Computed values

With optB88-vdW, we obtain for a 2D sheet of ordered W0.5Mo0.5Te2 (Pm) (1 monolayer) (remark: doubtful: it includes the strain energy of another functional's geometry) a formation enthalpy of -0.05 eV per atom.
With GGA-PBEsol, we obtain for the (010) surface of YScInN3 (Imm2) (7.0 Å film) an ionization potential of 3.92 eV.
With PBE+D3(BJ), we obtain for the (001) surface of In (I4/mmm) (4.3 Å thick) (remark: doubtful) a density of states N(E) averaged over approximately E_F ± 0.2 eV of 0.737 states/eV per atom.
Calculations on the (11-20) surface of ordered Sc0.5Al0.5N (R3m) (8.1 Å thick) with vdW-DF-cx yield a calculated minimum vertical band gap of 1.999 eV.
In experiments on SnSe (alpha phase, Pnma), the band gap is 1.4 eV (few layers, film, 6 layers, 4.2 K, scanning tunneling spectroscopy). Calculations on a sheet of alpha-SnSe (Pnma) (2 layers) with HSE06@PBE yield a calculated band gap of 1.32 eV.
Calculations on the (11-20) surface of TaLi2SbO6 (R-3) (10.4 Å thick) with PW91 yield an ionization potential of 7.09 eV.
With PET-OMAD-S (machine-learned potential), we obtain for In2Ga2SbAsBi2 (R3m) a formation enthalpy of -0.01 eV per atom.
Calculations on the (101) surface of ThCr2Si2-type Co2LaP2 (I4/mmm) (7.1 Å thick) with MACE-MPA-0 (machine-learned potential) yield a surface energy γ of 1.32 J/m².
With GGA-PBE, we obtain for NbWCSi (Pmm2) (remark: doubtful: it includes the strain energy of another functional's geometry) a formation enthalpy of -0.06 eV per atom.
With GGA-PBEsol, we obtain for the (001) surface of GaSc2N3 (I4/mmm) (13.2 Å thick) an ionization potential of 3.51 eV.
Measurements on CoAs (Pnma) find a volume of 13.52 Å³/atom (diffraction). Calculations on MnP-type CoAs with MACE-MPA-0 (machine-learned potential) yield a volume per atom of 13.5 Å3/atom.
With GGA-PBE, we obtain for neutral titanium on the zirconium site (Ti_Zr) (site 2 of 2) in PtTiZr2Si4 (Pm) (calculated in a cell of 32 atoms) a mean outward NN displacement Δr around the defect of -0.067 Å and a largest displacement of a host atom of 0.093 Å.